Calculations on rhombohedral KAgF2 (R-3m, No. 166) with HSEsol yield a calculated band gap of 4.06 eV.
With DSH, we obtain for trigonal ScGaAlN3 (P3m1, No. 156) (+0.75% isotropic strain within the (0001) plane) a calculated band gap of 2.83 eV.
Calculations on trigonal RbNaTeCl6 (P312, No. 149) (-1.2% [1-100] uniaxial strain) with DD-RSH-CAM yield a calculated band gap of 5.48 eV.
With MN12-SX, we obtain for SrAgAsO4 (Cmcm) a calculated band gap of 3.09 eV.
Calculations on TiZn2 (P-3m1) (on the lattice of ScZn2) with HSE06 yield a calculated band gap of 0.00 eV.
Calculations on WC-type ZrTe (+1.5% [11-20] uniaxial strain) with N12-SX yield a calculated band gap of 0.00 eV.
With HSE06, we obtain for trigonal Ga3AsSb2 (P3m1, No. 156) (at the lattice parameters of Al3AsSb2) a calculated band gap of 0.00 eV.
With DD-RSH-CAM, we obtain for wurtz-stannite Cu2ZnSiS4 a calculated band gap of 3.30 eV. Measurements on Cu2ZnSiS4 (Pmn21) find a band gap of 2.94 eV (orthorhombic, wurtzite-derived).
With HSEsol, we obtain for Ti2MoSi2 (C2/m) a calculated band gap of 0.00 eV.
With HISS, we obtain for rhombohedral SrTiO3 (R-3, No. 148) (+1.5% isotropic strain within the (10-10) plane) a calculated band gap of 6.09 eV. Measurements on unstrained SrTiO3 (Pm-3m) find a band gap of 3.2 eV (powder, photoelectrochemical photocurrent spectrum).
Calculations on MgZr2C (R3m) (on the lattice of MgTi2C) with HSEsol yield a calculated band gap of 0.00 eV.
With r²SCAN+SOC, we obtain for tetragonal Hf2V2CN3 (P4/mmm, No. 123) a calculated band gap of 0.00 eV.
Calculations on monoclinic Ti2TaGeSi5 (C2, No. 5) with HSE06 yield a calculated band gap of 0.00 eV.
Calculations on Ba2TiMnO6 (Fm-3m) with HISS (remark: not the ground state) yield a calculated band gap of 2.97 eV.
Calculations on rhombohedral ordered Ca2PCl0.5I0.5 (R-3m, No. 166) with r²SCANh+SOC yield a calculated band gap of 2.43 eV.
Calculations on tetragonal Sr2ScBiO6 (I4/m, No. 87) with HISS+SOC yield a calculated band gap of 4.54 eV.
Calculations on orthorhombic Rb4Li2BiSb (Amm2, No. 38) (+1.5% [001] uniaxial strain) with evGW0@PBEsol yield a calculated band gap of 1.16 eV.
With evGW0@PBEsol, we obtain for orthorhombic LaScO3 a calculated band gap of 7.22 eV. As measured, it has a band gap of 6.0 eV (onset of optical conductivity).
With r²SCAN0, we obtain for orthorhombic RbTlAu2I4 (I222, No. 23) a calculated band gap of 4.54 eV.
Calculations on Ca2RhNiZn (Imm2) with PBEsol yield a calculated band gap of 0.00 eV.
Calculations on rhombohedral TiNb4 (R-3m, No. 166) with PBEsol yield a calculated band gap of 0.00 eV.
Calculations on rhombohedral CdIn2PbO6 (R3, No. 146) with HSE06 yield a calculated band gap of 1.66 eV.
With revTPSS, we obtain for LiNaAlGaS4 (I-4) a calculated band gap of 3.43 eV.
With HSE06, we obtain for orthorhombic ordered Ga0.4Al0.6P0.6As0.4 (Imm2, No. 44) (external pressure of 1 GPa) a calculated band gap of 2.11 eV.